Simulation summary

- tetragonal EuPdGe$_{3}$ (#107): N12 volume per atom 19.4 Å^3/atom
- orthorhombic Ag$_{2}$ScF$_{5}$ (#71): HSE12s calculated direct gap E$_{g}$,dir 4.009 eV
- trigonal W$_{2}$CrSe$_{4}$Te$_{2}$ (#156), -3.6% uniaxial strain along [0001]: HSEsol (remark: not the ground state; doubtful) calculated direct gap E$_{g}$,dir 1.168 eV
- tetragonal ordered Ta$_{0.5}$Nb$_{0.5}$W$_{0.5}$Mo$_{0.5}$ (#139): PBEsol lowest zone-centre optic mode frequency (negative when imaginary) 121.3 cm⁻¹
- monoclinic Sc$_{6}$BiAs$_{2}$Se$_{3}$ (#12): AM05 D(E) averaged from about 0.4 eV below to about 0.4 eV above E$_{F}$ 0.445 states/eV per atom
- CdAu2Al (P4/mmm): r2SCAN+SOC heat of formation -0.28 eV per atom
- ZrCuAl (P63/mmc): r2SCAN ρλ product along [001] 10.85 10⁻¹⁶ Ω m²
- rhombohedral Rb$_{2}$AuI (#166): HSE06 volume per atom 48.8 Å^3/atom
- monoclinic CdGaBiTe$_{2}$Se$_{2}$ (#5): PBEsol (remark: doubtful) b-axis lattice constant 8.616 Å
- AlGaNP (P1), +2.25% uniaxial strain along [100]: PET-MAD-S 1.6 (machine-learned potential) lowest zone-centre optic mode frequency (negative when imaginary) 114.4 cm⁻¹
- rhombohedral ZnAlAsS (#160), -3.6% biaxial strain in the (0001) plane, other dimensions held: PBEsol+D3(BJ) E(ε) − E(0) 34.51 meV per atom, half-trace of the in-plane stress tensor (compression negative) -7.861 GPa
- tetragonal Na$_{2}$ZnSiSe$_{4}$ (#121): N12 bulk modulus B 30 GPa
- rock salt SrSe, -2.4% biaxial strain in the (001) plane: DSH calculated direct gap E$_{g}$,dir 4.217 eV; vs experiment: unstrained SrSe (Fm-3m): smallest direct gap 4.47 eV (single crystal, optical spectra)
- cadmium thiogallate (CdGa$_{2}$S$_{4}$): r2SCAN heat of formation -0.87 eV per atom
- ScBr2I (Cmcm): PBEsol volumetric mass density 4.317 g/cm³, average nearest-neighbor distance 2.716 Å, unit-cell parameter a 3.584 Å, b-axis lattice constant 13.15 Å, cell length c 10.82 Å, average nearest-neighbor distance at the 9-coordinate Sc site 3.086 Å
- hexagonal Pt$_{3}$In (#194): PBEsol e-ph resistivity at room temperature (I ∥ ab) 43.40 uOhm cm, c-axis resistivity due to electron-phonon scattering at room temperature 20.16 uOhm cm, electron-phonon interaction constant lambda 0.409, electronic MFP λ$_{e}$ (T = 300 K) 4.546 nm
- tetragonal ordered Ga$_{0.2}$Al$_{0.8}$P (#119): r2SCAN volume per atom 20.5 Å^3/atom
- rhombohedral SrVF$_{6}$ (#166), +2% biaxial strain in the (11-20) plane: HSE06 unit-cell parameter a 7.258 Å, cell length c 7.061 Å, volumetric mass density 4.009 g/cm³, average nearest-neighbor distance 1.926 Å, minimum distance from F to its nearest neighbors 1.798 Å, largest F–ligand distance in the first coordination shell 1.854 Å
- tetragonal PbZnSe$_{2}$ (#122): PBEsol CBM effective mass 0.33 m_e
- hexagonal Rb$_{2}$AgAuTe$_{2}$ (#187): HSE06 calculated direct gap E$_{g}$,dir 0.187 eV
- orthorhombic ordered Cd$_{0.5}$Mg$_{0.5}$Se (#26): HSE06 calculated direct gap E$_{g}$,dir 2.515 eV
- tetragonal Sr$_{2}$Mn$_{2}$OTe$_{2}$F$_{2}$ (#139), -1% uniaxial strain along [110]: r2SCAN+rVV10 total magnetic moment per atom 0.00 μB/atom
- rhombohedral ordered In$_{0.5}$Ga$_{0.5}$P$_{0.5}$As$_{0.5}$ (#160), -3% biaxial strain in the (0001) plane: PBEsol lowest zone-centre optic mode frequency (negative when imaginary) 38.67 cm⁻¹
- rhombohedral NaMnCl$_{3}$ (#148), +3% biaxial strain in the (11-20) plane: LDA largest local spin magnetic moment μ$_{spin}$ 4.612 μ_B
- trigonal HfMo$_{2}$O$_{8}$ (#164), -3.6% biaxial strain in the (0001) plane: r2SCAN+D3(BJ) volume per atom 15.9 Å^3/atom
- monoclinic ordered BaRhSi$_{1.5}$Ge$_{1.5}$ (#5), -2.25% uniaxial strain along [001], other dimensions held: HSE06 D(E) averaged from about 0.2 eV below to about 0.2 eV above E$_{F}$ 0.347 states/eV per atom, E(ε) − E(0) 5.046 meV per atom, uniaxial stress (+ tensile, − compressive) -3.722 GPa
- trigonal Pd$_{3}$PtAg$_{2}$S$_{6}$ (#164), at 8 GPa: HSE06 relative change in volume ΔV/V$_{0}$ -9.905 %
- trigonal Hf$_{2}$SnS$_{4}$Se$_{2}$ (#164): rVV10 volume per atom 24.3 Å^3/atom
- monoclinic RbGeH$_{2}$ (#5): N12-SX volume per atom 24.7 Å^3/atom
- cubic TiAuZnAl (#216): r2SCAN volume per atom 15.8 Å^3/atom
- cubic Na$_{3}$AgBr$_{3}$I (#221): SG4 polycrystalline Poisson's ratio ν (Hill average) 0.302, speed of sound (longitudinal, polycrystalline) 3.045 km s⁻¹, polycrystalline shear wave velocity 1.623 km s⁻¹, Θ$_{D}$ (elastic) 180.6 K
- Li3ClI2 (Imm2): PBEsol volume per atom 27.4 Å^3/atom